Q: What does GGA-PBEsol give for C22H25Br2NO2S2Si (No. 2) (remark: doubtful: it includes the strain energy of another functional's geometry)?
A: The heat of formation is -0.13 eV/atom.

Q: What does GGA-PBEsol give for HfTiPt10 (C2/m)?
A: The DOS near E_F (about ±0.4 eV) is 0.769 states/eV per atom.

Task: estimate the MS-PBEl result for Mg2CdTe3 (No. 139).
Answer: DOS near E_F (about ±0.2 eV) 0.163 states/eV per atom

Task: estimate the PBEsol+DMFT result for ScIrFeB2 (No. 119).
Answer: max. long-lived d moment (PM state) 1.174 Bohr magnetons, largest instantaneous d-electron local moment 2.046 Bohr magnetons and quasiparticle mass enhancement 2.043

Task: estimate the PET-OMat-S (machine-learned potential) result for PdNi2Cd (No. 123).
Answer: lowest q = 0 optical phonon frequency ν_opt (minus sign if imaginary) 108.6 cm-1

Task: estimate the r2SCAN50 result for GaAl4BP6 (No. 8).
Answer: calculated bandgap energy 4.07 eV

Task: estimate the HSE result for CuTi2Te4 (C2/m).
Answer: lowest q = 0 optical phonon frequency ν_opt (minus sign if imaginary) 63.30 cm-1

Task: estimate the HSE result for Cs2SCl4Br2 (No. 139).
Answer: C13 6.08 GPa, C33 13.07 GPa, C44 5.71 GPa, Poisson's ratio from the Hill-averaged bulk and shear moduli 0.262, polycrystalline P-wave velocity 2.219 km/s and transverse wave speed c_T in a polycrystalline solid 1.261 km/s

Q: What does HSE give for La12Sn3Al (P4/mmm) (remark: without LO-TO splitting)?
A: The highest optical phonon frequency at Γ is 171 cm-1.

When C3H4I2O2 (P21/c) at ambient pressure is measured, the volume is 16.35 Å³/atom (130 K, diffraction).
Q: What does rVV10 give for C3H4I2O2 (No. 14) (at 1 GPa)?
A: The cell volume per atom is 15.0 Å3/atom.

As measured, unstrained UCoAl4 (P-62m) has a volume of 16.61 Å³/atom (293 K, diffraction).
Task: estimate the MACE-MPA-0 (machine-learned potential) result for UCoAl4 (No. 189) (+1% uniaxial strain along [0001]).
Answer: cell volume per atom 16.5 Å3/atom

Task: estimate the optB88-vdW result for Sr6Pt2Au (P-31m) (-2.4% biaxial strain in the (0001) plane).
Answer: energy relative to the unstrained structure 5.915 meV/atom and average in-plane stress (tensile positive) -1.086 GPa

Q: What does optB88-vdW give for Mg2Ta2O7 (No. 12)?
A: The heat of formation is -3.21 eV/atom.

Task: estimate the r2SCAN0 result for FrK2AgAu2As2 (No. 12).
Answer: calculated E_g^dir 2.164 eV and median energy of optical transitions 4.809 eV

Task: estimate the HSE06+D3 result for C10H8N2S2 (P21/c) (at 1 GPa).
Answer: cell parameter a 8.102 angstrom, b 6.391 angstrom, unit-cell edge length c 9.353 angstrom, mass per unit volume 1.637 g/cm3, nearest-neighbor distance averaged over all atoms 1.235 angstrom and shortest S–neighbor distance in the first coordination shell 1.716 angstrom

Task: estimate the PBEsol+SOC result for Fe2NiAlC (No. 123).
Answer: DOS near E_F (about ±0.2 eV) 0.812 states/eV per atom, largest local spin magnetic moment μ_spin 0.898 Bohr magnetons and maximum absolute m_orb over all atomic sites 0.008 Bohr magnetons